Simulation summary

compound; space group; measured; theory; result
VSn2; Fddd; -; DFT (PBE); net magnetization 0.00 μB per atom
Gd3H2O2Cl2; P-3m1; -; DFT (PBE); mean atomic volume 19.1 Å³ per atom
Y2CdO2Br4; P21/m; -; hybrid DFT (HSE06); calculated Eg^dir 4.26 eV
K2Zn(CO3)2; R-3m; -; r²SCAN+rVV10; "mass density 3.39 g cm⁻³; E_coh 5.07 eV per atom"
LaSbSe; P4/nmm; -; HSEsol; enthalpy of formation -1.75 eV per atom
Ag3CuF6; P-31c; -; r²SCAN+rVV10; mean atomic volume 13.9 Å³ per atom
HfRhAu; P4/nmm; -; DFT (r2SCAN); "shear modulus of elasticity 45 GPa; Young modulus 124 GPa"
Cs3PO3S; Pnma; -; DFT (r2SCAN); mean atomic volume 25.0 Å³ per atom
Ba2CuAgBi2; P-6m2; -; hybrid DFT (HSE06); enthalpy of formation -0.75 eV per atom
CsBaCl3; Cmcm; -; r²SCAN+rVV10; "mass density 3.42 g cm⁻³; decomposition energy (negative if stable) 68 meV/atom; E_coh 4.07 eV per atom"
Na2MgH4; Pbam; -; hybrid DFT (HSE06); calculated Eg^dir 4.75 eV
UIr2Zn3; P6/mmm; -; DFT (PBE); enthalpy of formation -0.26 eV per atom
potassium tetrachloroborate; P63; -; DFT (PBE); enthalpy of formation -1.36 eV per atom
Rb2HfS3; C2/m; -; r²SCAN+rVV10; net magnetization 0.00 μB per atom
Ag2RhSnSe4; P2/m; -; DFT (r2SCAN); "shear modulus of elasticity 23 GPa; Young modulus 63 GPa"
CoBe4Al; F-43m; -; DFT (r2SCAN); compression modulus 161 GPa
NaAlO2; P3121; -; DFT (r2SCAN); net magnetization 0.00 μB per atom
SrLu2ZrO6; R3; -; DFT (r2SCAN); mean atomic volume 14.0 Å³ per atom
LiMg2Sn; F-43m; -; DFT (r2SCAN); enthalpy of formation -0.18 eV per atom
V2BeH6; Immm; -; DFT (r2SCAN); calculated energy band gap 0.00 eV
RhCuZn2; P4/mmm; -; DFT (r2SCAN); "mass density 9.56 g cm⁻³; E_coh 3.37 eV per atom; density of states at the Fermi level 0.286 per eV per atom"
vacancy-ordered double perovskite potassium hexachlorotitanate(IV); -; volume 26.08 Å³/atom (diffraction); DFT (PBE); mean atomic volume 28.1 Å³ per atom
CsCl-type LuZn; -; -; DFT (r2SCAN); enthalpy of formation -0.38 eV per atom
Y2Hf3Os3Ir2; P4mm; -; DFT (PBE); enthalpy of formation -0.65 eV per atom